Calculated properties

[revPBE] α-quartz SiO2, -1% biaxial strain parallel to (0001): average volume per atom = 13.1 Å^3/atom; vs measured: unstrained SiO2 (P3221): volume 12.56 Å³/atom (diffraction)
[GFN1-xTB (tight binding)] Ge5C3 [P-43m]: average volume per atom = 15.3 Å^3/atom
[PBE+D4] KI [P63/mmc], external pressure of 1 GPa: average volume per atom = 41.0 Å^3/atom; vs measured: KI (Fm-3m) at ambient pressure: volume 43.78 Å³/atom (diffraction)
[GGA-PBE] ordered Hf0.5Zr0.5AsP [Pm]: average volume per atom = 17.9 Å^3/atom
[GGA-PBEsol] InGaO3 [C2/m], external pressure of 4 GPa: average volume per atom = 11.3 Å^3/atom; vs measured: InGaO3 (P63/mmc) at ambient pressure: volume 11.42 Å³/atom (diffraction)
[MACE-MPA-0 (machine-learned potential)] Hf4ZrC2N3 [Imm2]: average volume per atom = 12.1 Å^3/atom
[GGA-PBEsol] GaCrP [P-62m], uniaxial [1-100] strain of +0.8%: average volume per atom = 12.8 Å^3/atom
[TPSS] B2AlP2As [P3m1]: average volume per atom = 15.3 Å^3/atom
[rev-vdW-DF2] AsS [P63mc]: average volume per atom = 24.4 Å^3/atom; vs measured: AsS (P21/c): volume 25.11 Å³/atom (293 K, diffraction)
[GGA-PBEsol] Ge [I4/mmm]: average volume per atom = 24.2 Å^3/atom; vs measured: Ge (Fd-3m): volume 22.64 Å³/atom (298 K, diffraction)
[PET-OMat-S+D3(BJ) (machine-learned potential)] ordered GaSe0.5S0.5 [P3m1], uniaxial [11-20] strain of -1%: average volume per atom = 22.8 Å^3/atom
[PBE+D3(BJ)] ordered W0.5Mo0.5SeTe [P-6m2]: average volume per atom = 21.9 Å^3/atom
[PET-MAD-S 1.6 (machine-learned potential)] CdZn5O6 [Cm], uniaxial [001] strain of -0.8%: average volume per atom = 12.4 Å^3/atom
[r²SCAN] Sc2In [P63/mmc], -2.4% biaxial strain parallel to (10-10): average volume per atom = 22.4 Å^3/atom
[GGA-PBE] Nb3Mn4RuC2 [P4/mbm]: average volume per atom = 12.0 Å^3/atom
[SevenNet-l3i5 (machine-learned potential)] SrRuS3 [Pm-3m]: average volume per atom = 21.7 Å^3/atom
[LAK] NbSiC2 [P-4m2]: average volume per atom = 12.7 Å^3/atom
[PBE+D3(BJ)] 1T-HfS2 [P-3m1]: average volume per atom = 21.5 Å^3/atom
[MACE-MPA-0 (machine-learned potential)] Ga2AlPAs2 [P3m1], +1.5% biaxial strain parallel to (11-20): average volume per atom = 23.0 Å^3/atom
[GGA-PBE] TiMo [Pm-3m]: average volume per atom = 15.8 Å^3/atom
[r2SCAN+rVV10] Sn4Si4C5Ge3 [P3m1], external pressure of 1.5 GPa: average volume per atom = 16.8 Å^3/atom
[GGA-PBE] InSr2VO6 [P4/mmm]: average volume per atom = 13.2 Å^3/atom
[RPBE] RuIr2Si6 [I4/mmm]: average volume per atom = 15.7 Å^3/atom
[GGA-PBE] HfN [P63/mmc], +0.5% biaxial strain parallel to (0001): average volume per atom = 11.8 Å^3/atom; vs measured: unstrained HfN (Fm-3m): volume 11.53 Å³/atom (diffraction)